Formula; Space group; Theory; V/N [Å^3/atom]; measured
monoclinic BiDyK2S4; P2/m; r2SCAN+rVV10; 26.1; -
LaYAg3; Cmcm; r2SCAN meta-GGA; 24.8; -
La8P3Se4F; R-3m; r2SCAN+rVV10; 26.9; -
monoclinic InCuSrTe3; P21/m; r2SCAN+rVV10; 29.7; -
orthorhombic Ir2Y7Se2; Imm2; r2SCAN meta-GGA; 25.1; -
orthorhombic IrCdLi2F8; Cmmm; r2SCAN meta-GGA; 12.2; -
SrOs2O8; C2/m; r2SCAN+rVV10; 16.0; -
monoclinic ZnPd5; C2/m; r2SCAN meta-GGA; 14.6; -
Li4P2O7; C2/c; r2SCAN meta-GGA; 11.1; Li4P2O7 (P21/c): volume 10.96 Å³/atom (diffraction)
tetragonal SnZn2La5; I4/mcm; r2SCAN meta-GGA; 31.0; volume 31.06 Å³/atom (293 K, diffraction)
monoclinic PuSr2K2O6; C2/m; r2SCAN+U; 18.9; -
tetragonal Pd4TiSc3; I4/mmm; r2SCAN meta-GGA; 17.4; -
monoclinic ZrPuCe2N4; P2/m; r2SCAN meta-GGA; 14.8; -
orthorhombic PdK2Br2Cl2; Pmm2; r2SCAN+rVV10; 30.2; -
monoclinic Fr5H3I2; C2/m; r2SCAN+rVV10; 43.8; -
monoclinic PdCuCl6; C2/m; r2SCAN+rVV10; 21.5; -
rhombohedral CuFe3Sb12; R-3; r2SCAN meta-GGA; 24.0; -
Hg2Co2SF6; Fd-3m; r2SCAN+U; 14.4; -
ErBiCl6; C2; r2SCAN+rVV10; 30.0; -
monoclinic Pd3Sb2Se2; C2/m; r2SCAN meta-GGA; 21.2; -
orthorhombic SnGa3Ba2; Fmmm; r2SCAN meta-GGA; 30.4; -
C16H14N4O4; P-1; r2SCAN+rVV10; 9.0; -
tetragonal InAu2Y2; P4/mbm; r2SCAN meta-GGA; 23.4; -
monoclinic Al3TaTi6; P21/m; r2SCAN meta-GGA; 16.7; -
monoclinic KY(CO3)2 (potassium yttrium carbonate); C2/c; r2SCAN meta-GGA; 13.0; -
monoclinic OsTl2O2F4; C2/m; r2SCAN meta-GGA; 16.3; -
orthorhombic SnInBr2Cl; Imm2; r2SCAN+rVV10; 29.1; -
hexagonal Nb2BSb; P63/mmc; r2SCAN meta-GGA; 16.5; -
V2FeNi; P4/mmm; r2SCAN meta-GGA; 12.5; -
orthorhombic Co2O3 (cobalt sesquioxide); Pbca; r2SCAN+U; 8.3; -
triclinic NpRbH2Br8; P-1; r2SCAN+rVV10; 32.8; -
monoclinic AcPbKO3; P21/m; r2SCAN+rVV10; 20.0; -